InPS4 (No. 82)
functional: r2SCAN0
volume per atom: 24.7 Å^3/atom
experiment: volume 23.87 Å³/atom (diffraction)

cubic Laves phase LaAl2
functional: revTPSS
volume per atom: 22.0 Å^3/atom